Simulation summary

Crystal	Space group	System	Method	Remark	Ionization energy [eV]	experiment
Ge3Si2C	Cm	(010) slab, slab thickness = 3.6 Å	DFT-PBEsol	-	4.9	-
SrBaO2	P4/mmm	(110) slab, slab thickness = 8.2 Å	DFT-PBE	-	3.1	-
chalcopyrite CuInSe2	I-42d	(110) surface, 6.1 Å film	DFT-PBEsol	-	5.2	CuInSe2 (I-42d): ionisation energy = 5.65 eV (single crystal, (011) face, photoelectron spectroscopy)
AlSc2N3	I4/mmm	(001) slab, slab thickness = 19.5 Å	DFT-PBE	-	3.1	-
Ga2InP3	Imm2	(010) slab, slab thickness = 11.8 Å	HSE06@PBE	-	5.7	-
orthorhombic CaCl2	Pnnm	(001) slab, slab thickness = 8.2 Å	DFT-PBEsol	-	7.2	-
Hg5Se4Te	I-4m2	(100) surface, 4.4 Å film	DFT-PBEsol	-	5.2	-
monoclinic InGaO3	C2/m	(100) surface, 19.1 Å film	DFT-PBEsol	-	6.7	-
β-cristobalite SiO2	I-42d	(110) slab, slab thickness = 8.8 Å	DFT-PBEsol	-	8.2	SiO2 (amorphous): ionisation energy = 9.4 eV
ScGe2SbSe5	P3m1	sheet, layer count 1	DFT (r2SCAN)	doubtful	5.0	-
MgSnI5Br	-	sheet	DFT-PBE	doubtful	6.4	-
Ga2In3As4Sb	Imm2	(100) slab, slab thickness = 6.4 Å	PBE+D3(BJ)	-	4.7	-